DFT results

MS2 predicts that orthorhombic barium zinc aluminum germanide BaZn$_2$AlGe in Imm2 has a formation enthalpy of -0.4 eV atom⁻¹.
MACE-MPA-0 (machine-learned potential) gives In2Au3As5 in R3m a bulk modulus of 55 GPa.
r²SCAN gives β-cristobalite-type GeO2 in I-42d (+2.4% uniaxial strain along [001]) a strain-induced change in total energy of 0.879 meV/atom and an applied uniaxial stress (σ > 0 for tension) of 0.749 GPa.
PET-OMAD-S (machine-learned potential) gives tetragonal vanadium palladium nickel germanide VPdNi$_2$Ge$_2$ in P4mm (at 10 GPa) a minimum optical phonon frequency ω$_{min}$ at the Γ point (imaginary modes negative) of 93.52 cm⁻¹.
r²SCAN gives Li4Mg2Cd2Bi3Sb in Fmm2 a mean Sb–neighbor distance (8 nearest neighbors) of 2.903 Å.
GGA-PBEsol predicts that orthorhombic intermetallic W$_3$ZnCd$_2$Al$_6$ in Fmmm (remark: doubtful: it relaxed to a cell whose proportions differ from the given one's by over 8%) has a longitudinal acoustic velocity (polycrystalline average) of 5.586 km s⁻¹, a shear sound speed (polycrystalline) of 3.240 km s⁻¹ and a Θ$_D$ (elastic) of 428.8 K.
rMS-RPBEl gives rhombohedral intermetallic AuSn$_2$ in R$\bar{3}$m a density of states within about 0.2 eV of the Fermi energy of 0.423 states/eV per atom and a mean Fermi velocity ⟨v$_F$⟩ of 9.849 10⁵ m/s.
r²SCAN predicts that BaCaF2Br2 in P4mm has a calculated minimum direct band gap of 5.076 eV.
DFT-LDA gives triclinic AlGaHgS$_3$Se in P1 (-3% biaxial strain in the (010) plane) a calculated bandgap energy of 1.5 eV.
PET-OMat-S (machine-learned potential) gives tetragonal intermetallic Ti$_2$TaMo$_3$ in P4mm a minimum optical phonon frequency ω$_{min}$ at the Γ point (imaginary modes negative) of 49.71 cm⁻¹.
HSE gives MnP-type PdSi in Pnma (-1.2% biaxial strain in the (100) plane) a minimum optical phonon frequency ω$_{min}$ at the Γ point (imaginary modes negative) of 94.83 cm⁻¹.
HSE gives tetragonal Sr$_2$GeO$_4$ in I4/mmm (+2% biaxial strain in the (001) plane) a calculated bandgap energy of 4.4 eV.
r²SCAN predicts that NbRh in Cmmm has a volume per atom of 16 Å3/atom. Experimentally, NbRh (P4/mmm) has a volume of 15.38 Å³/atom (diffraction).
r²SCAN gives Ce4Mn4SiGe3 in I4mm (at 10 GPa) a volume change of -8.745 %.
r²SCAN predicts that trigonal lithium indium telluride LiInTe$_2$ in P$\bar{3}$m1 (+0.75% uniaxial strain along [11-20]) (remark: without LO-TO splitting) has a highest optical phonon frequency at Γ of 235 cm⁻¹.
MACE-MPA-0 (machine-learned potential) predicts that SrSn5 in P6/mmm has a minimum optical phonon frequency ω$_{min}$ at the Γ point (imaginary modes negative) of 41.63 cm⁻¹.